DFT results

[SevenNet-l3i5 (machine-learned potential)] tetragonal Pd2ThSi2 (I4/mmm), +2.4% equibiaxial strain in (001) (remark: without LO-TO splitting): highest zone-center phonon frequency = 413 cm-1
[DFT-LDA] beta-MgCl2 (P-3m1) (remark: without LO-TO splitting): highest zone-center phonon frequency = 357 cm-1
[PBE+D3] rock-salt SrO (Fm-3m), at 5 GPa (remark: doubtful; without LO-TO splitting): highest zone-center phonon frequency = 233 cm-1; vs observed: SrO (Fm-3m) at ambient pressure: highest zone-centre phonon = 224.2 cm⁻¹ (TO mode)
[GGA-PBE] orthorhombic ordered Si0.5Sn0.5 (Fmmm) (remark: without LO-TO splitting): highest zone-center phonon frequency = 399 cm-1
[SCAN] trigonal sulphur (P3_121) (remark: without LO-TO splitting): highest zone-center phonon frequency = 503 cm-1; vs observed: S (orthorhombic S8, Fddd): highest zone-centre phonon = 470 cm⁻¹ (powder, Raman)
[GGA-PBE] WSe2, sheet, +1% biaxial strain in its plane (remark: without LO-TO splitting): highest zone-center phonon frequency = 296 cm-1
[EAM (force field)] rhombohedral CuNi2Co (R3m) (remark: without LO-TO splitting): highest zone-center phonon frequency = 313 cm-1
[GFN1-xTB (tight binding)] trigonal Al2Ga6NAs7 (P3m1) (remark: without LO-TO splitting): highest zone-center phonon frequency = 558 cm-1
[EAM (force field)] PtAu (P4/mmm) (remark: without LO-TO splitting): highest zone-center phonon frequency = 141 cm-1
[GGA-PBEsol] tantalum(IV) selenide, 2D slab, biaxial strain ε∥ = +2% (remark: without LO-TO splitting): highest zone-center phonon frequency = 249 cm-1
[GGA-PBEsol] wurtzite magnesia, +0.8% strain applied along the [11-20] axis (remark: without LO-TO splitting): highest zone-center phonon frequency = 527 cm-1; vs observed: unstrained MgO (rocksalt, Fm-3m): highest zone-centre phonon = 396 cm⁻¹ (single crystal, 300 K, infrared spectroscopic ellipsometry)
[PET-MAD-S 1.6 (machine-learned potential)] trigonal In6SbAs2P3 (P31m) (remark: without LO-TO splitting): highest zone-center phonon frequency = 304 cm-1
[GGA-PBEsol] InGa2P3 (P3m1) (remark: without LO-TO splitting): highest zone-center phonon frequency = 369 cm-1
[GGA-PBE] orthorhombic ordered AlSe0.5S0.5 (Pmn2_1), uniaxial ε_[001] = +1%, ε⊥ = 0 (remark: without LO-TO splitting): highest zone-center phonon frequency = 454 cm-1
[PET-OMat-S (machine-learned potential)] tetragonal ScLa (P4/mmm), -2% equibiaxial strain in (001) (remark: without LO-TO splitting): highest zone-center phonon frequency = 149 cm-1
[MACE-MPA-0 (machine-learned potential)] AlB2-type hafnium diboride (P6/mmm), +1.6% strain applied along the [0001] axis (remark: without LO-TO splitting): highest zone-center phonon frequency = 730 cm-1